[r2SCAN+rVV10] Mg3NTe2 [P4/nmm]: ΔEf = -0.89 eV atom⁻¹
[DFT-PBEsol] hexagonal Mn5Ge3 [P6_3/mcm]: net magnetization = 1.56 μ_B/atom; vs experimental value: net moment = 1.62 μB/atom (on a bulk sample)